First-principles data

At the r2SCAN+rVV10 level, Cd$_3$Hg$_5$Zr in #107 shows a theoretical density of 12.26 g/cm3, an energy above the lowest-energy combination of other phases of 41 meV atom⁻¹, an energy of cohesion of 1.57 eV per atom and a density of states at the Fermi energy of 0.39 per eV per atom.
According to r2SCAN+rVV10, Ga2TeSe2 in Cc has a cell volume per atom of 26.5 Å³ per atom. In the lab, Ga2TeSe2 (I41md) shows a volume of 28.26 Å³/atom (diffraction).
According to r2SCAN+rVV10, CsInS$_4$Si in #125 has a theoretical density of 3.15 g/cm3 and an energy of cohesion of 3.94 eV per atom.
At the r2SCAN+rVV10 level, BiLiSe$_2$ in #141 (remark: without LO-TO splitting) shows a highest optical phonon frequency at Γ of 189 cm-1.
According to r2SCAN+rVV10, GeInLiS$_4$ in #74 has an enthalpy of formation of -0.72 eV per atom.
According to phonons alone in PBEsol, at 300 K, CuH$_2$Rh in #166 has a 300 K mean free path of conduction electrons of 7.4 nm.
According to r2SCAN+rVV10, AgLiMgTe$_2$ in #26 has a calculated direct gap E$_g$^dir of 1.58 eV.
At the r2SCAN level, DyNiSb in #216 shows a κ$_L$ along the highest-κ direction at 300 K (r2SCAN, BTE) of 9.32 W/mK, a phonon mean free path at 50% cumulative lattice thermal conductivity at 300 K (BTE, r2SCAN) of 31.2 nm, a lattice contribution to the thermal conductivity at 300 K (directional average, single isotope per element, r2SCAN + BTE) of 9.59 W/mK and a four-phonon contribution to the total scattering rate of heat-carrying phonons at 300 K (BTE, r2SCAN) of 8 %.